DFT results

beta-NaAlO2 / DFT-r2SCAN / calculated band gap: 4.63 eV
SrAgAuGe (space group Pmm2) / DFT-r2SCAN / calculated band gap: 0.00 eV
Cs2CuF6 (space group I4/mmm) / DFT-HSE06 / calculated band gap: 2.15 eV
Li2BeGeO4 (space group I-4) / DFT-HSE06 / calculated band gap: 6.56 eV
ordered Cd0.5Zn0.5Te (space group P-4m2) / DFT-HSE06 / calculated band gap: 1.75 eV
Rb3Y2(AsO4)3 (space group C2/c) / DD-RSH-CAM with spin-orbit coupling / calculated band gap: 8.68 eV
Mn3Be (space group Fm-3m) / DFT-r2SCAN / calculated band gap: 0.00 eV
FeZnP2 (space group P6_3/mmc) / DFT-r2SCAN / calculated band gap: 0.00 eV
YSe2 (space group P2_1/c), nonmagnetic calculation / r²SCAN+rVV10 / calculated band gap: 0.17 eV
LiNi2Fe3O4(BO3)2 (space group Pbam) / r²SCAN+U / calculated band gap: 0.88 eV
Ba2FeRh4B4 (space group Fmmm) / DFT-r2SCAN / calculated band gap: 0.00 eV
MnFeO3 (space group C2/c) / r²SCAN+U / calculated band gap: 0.37 eV
LaCrCo8Si4 (space group I4/mcm) / DFT-r2SCAN / calculated band gap: 0.00 eV
Ca3TbAlTi3O12 (space group Pc) / B3LYP (remark: 4f levels left out) / calculated band gap: 4.64 eV
BiTiSiO5 (space group P212121) / r²SCAN+U+rVV10 / calculated band gap: 1.40 eV
BaS3O9 (space group C2) / GW (G₀W₀@r²SCAN) / calculated band gap: 7.08 eV
IrSbTe4 (space group Pc) / r²SCAN+rVV10 / calculated band gap: 0.00 eV
LaV3O6 (space group P21/c) / r²SCAN+U / calculated band gap: 1.13 eV
Nb3Mo2C (space group P4/nmm) / DFT-r2SCAN / calculated band gap: 0.00 eV
AgRuTaO5 (space group Pc) / DFT-r2SCAN / calculated band gap: 0.07 eV
Ti5As2 (space group Pnma) / r²SCAN+rVV10 / calculated band gap: 0.00 eV
ilmenite-type TiSnO3 (space group R-3) / DFT-HSE06 / calculated band gap: 1.89 eV; vs lab value: band gap 1.82 eV (powder, diffuse reflectance)
FeSc2Te4 (space group Pm) / r²SCAN+rVV10 / calculated band gap: 0.36 eV
CrHf3N5 (space group Cm) / DFT-r2SCAN / calculated band gap: 1.07 eV
BaO (space group I-43d) / an optimally tuned hybrid with spin-orbit coupling / calculated band gap: 4.00 eV; vs lab value: BaO (rocksalt, Fm-3m): band gap 4.0 eV
Fe2TaSi (space group Fm-3m) / r²SCAN+rVV10 / calculated band gap: 0.00 eV
Si2O3NH (space group P3_1) / DFT-HSE06 / calculated band gap: 6.67 eV
LaScSnO5 (space group P2_1/c) / r²SCAN+rVV10 / calculated band gap: 4.26 eV
SrTa2P2 (space group I4/mmm) / DFT-r2SCAN / calculated band gap: 0.00 eV
ThZr3Ni2 (space group Fmm2) / DFT-r2SCAN / calculated band gap: 0.00 eV
AgHg6InSi4O4F24 (space group P1) / DFT-HSE06 / calculated band gap: 1.88 eV
MgSiO3 (space group C2/m) / DFT-r2SCAN / calculated band gap: 5.61 eV; vs lab value: MgSiO3 (enstatite, Pbca): band gap 8.8 eV (300 K, normal-incidence specular reflectance)